Calculations on ordered KTa$_{0.5}$Nb$_{0.5}$O$_{3}$ (P4/mmm, tetragonal) with LAK yield a formation energy of -2.96 eV atom⁻¹. With LDA, we obtain for ReMoS$_{4}$ (Cm, monoclinic) (remark: doubtful: it includes the strain energy of another functional's geometry) a formation energy of -0.80 eV atom⁻¹. Calculations on AlSb (F$\bar{4}$3m, cubic) with r²SCAN (remark: doubtful: it includes the strain energy of another functional's geometry) yield a formation energy of -0.26 eV atom⁻¹. As measured, it has a formation enthalpy of -50.2 kJ/mol (zincblende, 300 K). With revTPSS, we obtain for Al$_{2}$CoLa (Cmmm, orthorhombic) (remark: doubtful: it includes the strain energy of another functional's geometry) a formation energy of -0.35 eV atom⁻¹. With PBE, we obtain for CdSnTeSe (C2, monoclinic) a formation energy of -0.35 eV atom⁻¹. Calculations on ordered Ca$_{0.5}$Sr$_{0.5}$SnO$_{3}$ (P4/mmm, tetragonal) with r²SCAN (remark: doubtful: it includes the strain energy of another functional's geometry) yield a formation energy of -2.45 eV atom⁻¹. With SCAN, we obtain for AgO$_{4}$I (I$\bar{4}$2m, tetragonal) (remark: doubtful: it includes the strain energy of another functional's geometry) a formation energy of -0.18 eV atom⁻¹. Calculations on PtAs$_{2}$ (C2/c, monoclinic) with PBEsol (remark: doubtful: it includes the strain energy of another functional's geometry) yield a formation energy of -0.32 eV atom⁻¹. Measurements on PtAs2 (Pa-3) find a formation enthalpy of -176 kJ/mol, or -0.607 eV per atom (give or take 0.051, at 298 K, from decomposition pressures by torsion effusion).